## cubic Cr4 Cu3 O12 Y1 in Im-3
r²SCAN+U results
bulk modulus K: 235 GPa

## orthorhombic C1 Hf1 Zr1(0 1 1) in Imma
r2SCAN results
surface energy per unit area: 2.4 J/m2

## wurtzite-derived Mg2PN3
the RPA on the volume (on r²SCAN's orbitals) results
V_RPA: 10.79 Å^3/atom
lab value: volume = 10.87 Å³/atom (diffraction)

## trigonal Mn1 S5 Zn4 in P3m1
r2SCAN results
enthalpy of formation: -1.0 eV atom⁻¹